First-principles data

## PtTe (space group P42/mmc)
r2SCAN+rVV10 results
incompressibility: 99 GPa

## Tl4TiS4 (space group P21/c)
DD-r2SCANH with spin-orbit coupling results
calculated E_gap: 3.01 eV

## PtPb (space group P63/mmc)
DFT-r2SCAN results
formation energy from the elements: -0.31 eV/atom
measured: formation enthalpy -69.39 kJ/mol (high-temperature direct synthesis calorimetry)

## IrB (space group P-6m2)
DFT-r2SCAN results
crystal density: 15.67 g/cm³
signed distance to the hull of all other phases (positive above): 44 meV/atom
atomization energy per atom: 6.84 eV/atom
total density of states (TDOS) at E_F: 0.41 per eV per atom